Simulation summary

GGA-PBEsol run on 2H-MoTe₂ [P6₃/mmc], nanosheet, 2L finished: EA = 3.94 eV [expt.: MoTe2 (P63/mmc): electron affinity 4.14 eV (film, 5.6 nm, UPS valence edge combined with the Tauc gap)]
r²SCAN run on (1 0 0) o-HfO₂ surface [Pca2₁], 13.2 Å thin film finished: EA = 2.72 eV [expt.: HfO2 (phase not stated): electron affinity 2.7 eV]
PBE+D3(BJ) run on (10-10) hexagonal ZnTe surface [P6₃mc], 7.4 Å thin film finished: EA = 3.34 eV [expt.: ZnTe (F-43m): electron affinity 3.53 eV]
GGA-PBE run on (10-10) hexagonal CdS surface, 3.6 Å thin film finished: EA = 3.66 eV [expt.: CdS (P63mc): electron affinity 4.5 eV (approximate value)]
HSE06@PBE run on orthorhombic MgSnO₂ [Aem2], nanosheet, 3L finished: EA = 3.52 eV
LDA run on (11-20) rhombohedral Zn₃CdMgS₅ surface [R3m], 7.7 Å thin film finished: EA = 3.93 eV
GGA-PBE run on zinc-blende AlP [F-43m], (110) surface, 5.8 Å film finished: EA = 5.19 eV
GGA-PBEsol run on GaTe, nanosheet finished: EA = 3.82 eV
GGA-PBEsol run on (11-20) trigonal HgCdSTe surface [P3m1], 8.7 Å thin film finished: EA = 4.46 eV
HSE06@PBE run on (0 1 0) monoclinic Cd₄SeTe₃ surface [Cm], 6.9 Å thin film finished: EA = 3.67 eV
r²SCAN run on Sb2SeTe2, neutral Te-on-Se antisite in a sheet, 35-atom cell (remark: doubtful) finished: EA = 4.39 eV
LDA run on (11-20) wurtzite InSb surface [P6₃mc], 4.6 Å thin film finished: EA = 3.75 eV [expt.: InSb (cubic, F-43m): electron affinity 4.59 eV]